ScAgF4 (space group P21/c)
functional: PET-MAD-S 1.6 (machine-learned potential)
remark: without LO-TO splitting
highest Γ-point phonon frequency: 565 cm^-1

Fe6Co5Ni (space group P-3m1), (10-10) surface, 10.3 Å film
functional: SOGGA
near-Fermi-level density of states (DOS, window half-width ≈ 0.2 eV): 0.889 states/eV per atom
spin polarization ratio near the Fermi energy: -60.58 %
maximum atom-resolved spin moment: 2.919 μ_B

CdZn2Te3 (space group Cmc2_1), (100) facet, 6.6 Å slab
functional: r2SCAN meta-GGA
EA: 3.35 eV

ZrIn3 (space group I4/mmm), neutral interstitial H (H_{i}), cell size N_atoms = 36
functional: r2SCAN meta-GGA
largest displacement magnitude among host-lattice atoms: 0.100 Å

PtIn4 (space group P4/nbm)
functional: HSE06 hybrid DFT
calculated energy gap: 0.00 eV

In3Ga2AlSb6 (space group Pm), Sb-site As (As_{Sb}) (next to 1 Ga and 3 In), substituted fraction x = 1/12
functional: HSE06 hybrid DFT
substitutional energy: -0.26 eV

double perovskite cesium sodium lanthanum chloride, Na-site Ca (Ca_{Na}), substituted fraction x = 1/4
functional: MACE-MPA-0+D3(BJ) (machine-learned potential)
substitutional energy: -1.04 eV

ErTiGe (space group P4/nmm)
functional: HISS
net magnetic moment μ: 1.23 μB per atom
expt.: saturation moment per atom = 2.767 μB (polycrystal, in a saturating field, 2 K, magnetisation isotherm up to 7 T)

MnCo2Ge (space group Fm-3m), Y substituting for Mn, 1 in 8
functional: GGA-PBEsol
remark: doubtful: two programs disagree under PBEsol
substitutional energy: 0.68 eV

InPd4Sb3 (space group Imm2), (010) surface, 11.2 Å film
functional: MS-B86bl
remark: doubtful: the cells may differ in a second way, such as a distortion that only some of them made, so their differences needn't come from the stated change
work function φ: 4.79 eV

Mg2La3In (space group C2/m), In-site Cd (Cd_{In}), substituted fraction x = 1/4
functional: r²SCAN+SOC
near-Fermi-level density of states (DOS, window half-width ≈ 0.4 eV): 0.943 states/eV per atom

YHI2 (space group R3m)
functional: r2SCAN meta-GGA
hole effective mass (harmonic mean over directions): 1.414 m0

W4Ru6NiPt (space group P1)
functional: r2SCAN meta-GGA
average distance between Pt and its 12 nearest neighbours: 2.746 Å

UCuGa (space group P6_3/mmc), (10-10) facet, 15.8 Å slab
functional: GGA-PBEsol
E_surf: 1.73 J m⁻²

SnPt3SSe7 (space group P3m1), neutral vacancy on the Pt sublattice (V_{Pt}) (site 1 of 3), 36-atom simulation cell, with respect to the elemental phases
functional: HSE06+D3(BJ)
remark: doubtful: it includes the strain energy of another functional's geometry
formation energy: 3.94 eV

RbK2Tl3I6 (space group C2/m)
functional: r2SCAN meta-GGA
density: 4.689 g/cc
average nearest-neighbor distance: 3.525 Å
a: 8.733 Å
lattice constant b: 15.12 Å
cell parameter along the c axis: 8.751 Å
β (conventional cell): 109.4 degrees

Cs2BaI4 (space group C2/m), (010) facet, 12.7 Å slab
functional: HISS
EA: 1.88 eV

Sc2MnTeO8 (space group Cmmm), Te-site vanadium, substituted fraction x = 1/4
functional: GGA-PBEsol
substitutional energy: -2.71 eV

TaWV2S8 (space group Pmm2), neutral Ta on the vanadium site (Ta_{V}) (site 2 of 2), cell size N_atoms = 24
functional: MVS
near-Fermi-level density of states (DOS, window half-width ≈ 0.4 eV): 0.308 states/eV per atom
spin polarization ratio near the Fermi energy: -22.67 %
net μ_spin per cell: 4.796 μ_B
maximum atom-resolved spin moment: 1.271 μ_B

TaAu5 (space group C2/m), (100) facet, 6.0 Å slab
functional: HSE06 hybrid DFT
near-Fermi-level density of states (DOS, window half-width ≈ 0.2 eV): 0.322 states/eV per atom

Ti2NbSi6 (space group C222), (001) facet, 6.6 Å slab
functional: MACE-MPA-0 (machine-learned potential)
E_surf: 1.78 J m⁻²

CdIn4As4Se (space group R3m)
functional: HSE06 hybrid DFT
a: 4.321 Å
cell parameter along the c axis: 53.09 Å
density: 5.514 g/cc
average nearest-neighbor distance: 2.631 Å
minimum atomic pair distance r_min: 2.608 Å

TaNb6In (space group Pm-3), In-site Ag (Ag_{In}), substituted fraction x = 1/4
functional: GGA-PBEsol
substitutional energy: 1.07 eV

Y2RuNi (space group Fm-3m), neutral vacancy on the Ru sublattice (V_{Ru}), cell size N_atoms = 32
functional: WC
near-Fermi-level density of states (DOS, window half-width ≈ 0.4 eV): 0.617 states/eV per atom

TiNbSi4 (space group C2/m), (001) surface, 7.2 Å film
functional: DFT-LDA
work function φ: 4.44 eV

SnGeSi4 (space group I-4m2)
functional: PET-OMat-S (machine-learned potential)
VRH shear modulus G: 45.48 GPa
Hill-averaged Young's modulus: 112.2 GPa
elastic stiffness coefficient c11: 137.4 GPa
elastic stiffness coefficient c12: 25.90 GPa
elastic stiffness coefficient c13: 47.73 GPa
elastic stiffness coefficient c33: 112.6 GPa

Sc4CuAuAg6 (space group I4mm)
functional: GGA-PBEsol
near-Fermi-level density of states (DOS, window half-width ≈ 0.4 eV): 0.379 states/eV per atom
maximum phonon frequency at Γ (simulation cell): 242.8 cm^-1
energy relative to the composition-weighted average of Sc2AuAg3 and Sc2CuAg3 in their P4mm forms: 1.213 meV/atom

Mg2ZnS2Te (space group Cmc2_1)
functional: PET-MAD-S 1.6+D3(BJ) (machine-learned potential)
VRH shear modulus G: 20.57 GPa
Hill-averaged Young's modulus: 54.99 GPa
VRH Poisson's ratio: 0.337
longitudinal sound speed in the polycrystalline material: 4.895 km/s
aggregate shear-wave velocity V_S: 2.428 km/s
Debye temperature Θ_D from the average sound velocity: 280.3 K

Pd6NiCu (space group P4/mmm), neutral Ni on the Cu site (Ni_{Cu}), cell size N_atoms = 32
functional: r2SCAN meta-GGA
mean outward NN displacement Δr around the defect: -0.006 Å

GeSi11 (space group P31m)
functional: r2SCAN meta-GGA
a: 6.658 Å
cell parameter along the c axis: 6.361 Å

ordered Sn0.25Ge0.75 (space group R-3), (11-20) facet, 15.5 Å slab
functional: GGA-PBEsol
calculated energy gap: 0.00 eV

AgInSbS4 (space group Imma), P substituting for S (next to 1 Ag, 1 In and 2 Sb), 1 in 16
functional: GGA-PBEsol
substitutional energy: 1.02 eV